First-principles data

Ga5InP6(010) surface (space group Cm), 17.5 Å thin film | DFT (PBEsol) | average distance from each atom to its closest neighbor 2.357 Å | height difference between the highest and lowest nuclei in the film 16.37 Å | minimum interatomic distance 2.318 Å
ordered Hf0.875Zr0.125C (space group C2/m) | DFT (PBE) | near-Fermi-level density of states (DOS, window half-width ≈ 0.4 eV) 0.143 states/eV per atom
BaCd2P2 (space group P-3m1), As_P center, 1 out of 12 | DFT (PBEsol) | a-axis length 4.387 Å | length of lattice vector c 7.493 Å | doped-site bond distance d_avg, averaged over the 4 nearest neighbours 2.732 Å | relative change in mean atomic volume 0.636 %
C6LiNa5(010) surface (space group Imm2), 12.1 Å thin film | r2SCAN+D3(BJ)-ATM | CBM depth below vacuum 1.17 eV
ordered Mg0.5Zn0.5WO4 (space group P2), vanadium replacing tungsten (site 2 of 2), 1 out of 4 | DFT (PBEsol) | calculated maximum bandgap in the neighbourhood of the Fermi energy 2.568 eV | calculated E_LUMO − E_HOMO 0.000 eV
Co2Ge4PdPt (space group Pm) | DFT (PBE) | volume per atom 14.9 A^3/atom
6H-SiC (space group P63mc), Sb substituting for Si (site 1 of 3), 5.56% Sb | DFT (PBE) | a-axis length 3.120 Å | length of lattice vector c 15.32 Å | doped-site bond distance d_avg, averaged over the 4 nearest neighbours 2.100 Å | relative change in mean atomic volume 2.545 %
brucite-type H2NiO2 | r2SCAN+rVV10 | largest atomic spin magnetic moment 1.687 μB [expt.: ordered moment = 2 μB (beta, brucite type, powder, for Ni, neutron diffraction)]
R8 germanium (space group R-3), V_Ge^{×} center (site 1 of 2), 32-atom supercell, referenced to the pure elements | DFT-LDA (remark: doubtful: it includes the strain energy of another functional's geometry) | defect formation energy 1.71 eV
C2TaV(110) surface (space group P4/mmm), 6.5 Å thin film | WC (remark: doubtful: it includes the strain energy of another functional's geometry) | γ_surf 1.73 J/m^2
Ru2TaTi(110) surface (space group P4/mmm), 6.6 Å thin film | DFT (PBEsol) | calculated bandgap energy 0.00 eV
ordered Zn0.5Hg0.5Te(11-20) surface (space group R3m), 11.3 Å thin film | PBEsol+U | ionization energy 5.15 eV